Computed values

InGaAlP3 in Cm
functional: WC
calculated bandgap: 1.42 eV

barium disulfide in C2/c, +2% biaxial strain in the (001) plane
functional: WC
atomic volume: 29.1 Å³/atom
experimental value: unstrained BaS2 (C2/c): volume = 29.04 Å³/atom (diffraction)

Y2ScGaN4 in Cm
functional: HSEsol
calculated minimum vertical band gap: 2.286 eV

Ni3PdSi4 in Pm, +1.2% uniaxial strain along [010]
functional: MACE-MPA-0 (machine-learned potential)
atomic volume: 12.8 Å³/atom